Simulation summary

Compound & Symmetry & Case & Method & Result & experiment \\
\hline
rhombohedral La$_2$FeAlO$_6$ & R$\bar{3}$, no. 148 & evaluated at temperature T = 600 K & r²SCAN+U & κ$_{lat}$ (a axis) 2.1 W/m·K; phonon thermal conductivity along b 2.1 W/m·K; κ$_{lat}$ (c axis) 2.3 W/m·K & - \\
monoclinic La$_2$O$_2$(SeO$_4$) & C2/c, no. 15 & evaluated at temperature T = 300 K & DFT (r2SCAN) & κ$_{lat}$ (a axis) 2.7 W/m·K; phonon thermal conductivity along b 4.2 W/m·K; κ$_{lat}$ (c axis) 4.5 W/m·K & - \\
Ba3Cu2O5 & Immm & at 300 K & DFT (r2SCAN) & κ$_{lat}$ (a axis) 4.4 W/m·K; phonon thermal conductivity along b 5.0 W/m·K; κ$_{lat}$ (c axis) 4.2 W/m·K & - \\
Gd2S3-type scandium oxide & Pnma, no. 62 & evaluated at temperature T = 300 K & DFT (r2SCAN) & κ$_{lat}$ (a axis) 3.7 W/m·K; phonon thermal conductivity along b 6.4 W/m·K; κ$_{lat}$ (c axis) 2.4 W/m·K & Sc2O3 (Ia-3): thermal conductivity 16.5 W/(m K) (undoped), thermal conductivity 17 W/(m K) (polycrystal, 300 K) \\
CaFe2O4-type BaGd$_2$O$_4$ & - & evaluated at temperature T = 600 K & DFT (r2SCAN) & lattice thermal conductivity 2.4 W/m·K; isotopically pure lattice thermal conductivity 2.4 W/m·K; lattice thermal conductivity κ$_L$ for 100 nm grains 2.0 W/m·K; phonon thermal diffusivity D$_{ph}$ 0.96 mm²/s; C$_V$ 2.47 MJ/(m³ K); anharmonic linewidth/frequency (heat-capacity-weighted, %) 6.0 & - \\
monoclinic LaBiS$_3$ & P2$_1$/m, no. 11 & evaluated at temperature T = 300 K & r²SCAN+rVV10 & κ$_{lat}$ (a axis) 1.4 W/m·K; phonon thermal conductivity along b 2.7 W/m·K; κ$_{lat}$ (c axis) 1.9 W/m·K & - \\
tetragonal RbPrTe$_4$ & P4/nbm, no. 125 & evaluated at temperature T = 300 K & r²SCAN+rVV10 & lattice thermal conductivity 1.2 W/m·K; isotopically pure lattice thermal conductivity 1.2 W/m·K; lattice thermal conductivity κ$_L$ for 100 nm grains 0.94 W/m·K; phonon thermal diffusivity D$_{ph}$ 1.1 mm²/s; C$_V$ 1.11 MJ/(m³ K); anharmonic linewidth/frequency (heat-capacity-weighted, %) 2.4 & - \\
rhombohedral In$_7$S$_{10}$ & R32, no. 155 & evaluated at temperature T = 600 K & r²SCAN+rVV10 & κ$_{lat}$ (a axis) 0.52 W/m·K; phonon thermal conductivity along b 0.52 W/m·K; κ$_{lat}$ (c axis) 0.85 W/m·K & - \\
tetragonal MnHfSnO$_6$ & P4$_2$nm, no. 102 & evaluated at temperature T = 600 K & r²SCAN+U & κ$_{lat}$ (a axis) 7.0 W/m·K; phonon thermal conductivity along b 7.0 W/m·K; κ$_{lat}$ (c axis) 6.3 W/m·K & - \\
monoclinic DySCl & P2$_1$/c, no. 14 & evaluated at temperature T = 300 K & DFT (r2SCAN) & κ$_{lat}$ (a axis) 2.0 W/m·K; phonon thermal conductivity along b 2.8 W/m·K; κ$_{lat}$ (c axis) 3.2 W/m·K & - \\
orthorhombic PbAl$_2$S$_4$ & Cccm, no. 66 & evaluated at temperature T = 300 K & DFT (r2SCAN) & κ$_{lat}$ (a axis) 2.7 W/m·K; phonon thermal conductivity along b 0.52 W/m·K; κ$_{lat}$ (c axis) 0.53 W/m·K & - \\
tetragonal CuGa$_3$As$_2$Te$_2$ & P$\bar{4}$m2, no. 115 & evaluated at temperature T = 300 K & r²SCAN+rVV10 & lattice thermal conductivity 14 W/m·K; isotopically pure lattice thermal conductivity 14 W/m·K; lattice thermal conductivity κ$_L$ for 100 nm grains 6.5 W/m·K; phonon thermal diffusivity D$_{ph}$ 8.6 mm²/s; C$_V$ 1.59 MJ/(m³ K); anharmonic linewidth/frequency (heat-capacity-weighted, %) 0.70 & - \\